DFT results

Crystal; Symmetry; System; Method; Result; measured
orthorhombic Ta3CP; #63; -; r²SCAN; bulk modulus 260 GPa; -
hexagonal LaRu3B2; #191; compare: mixture; LDA; "volume in LDA 13.04 Å³ per atom; formation energy in LDA -0.403 eV per atom"; volume = 13.63 Å³/atom (diffraction)
orthorhombic Dy2CuO4; #64; -; r²SCAN; "density 8.62 g/cm³; energy above competing phases 8 meV/atom"; -
alpha-LiMgP; -; -; DD-r²SCANH; excess of the least direct gap over the band gap by DD-r2SCANH 1.28 eV; -